Within PBEsol, Li2Sc2TiRu3O12 [P1] is found to have a theoretical band gap of 0.00 eV.
The (100) face of UAsS [P4/nmm] (d_slab = 3.8 Å) was studied in PBEsol+SOC, where its theoretical band gap equals 0.00 eV. Experimentally, bulk UAsS (P4/nmm) has a band gap of 0 eV (a metal, no gap).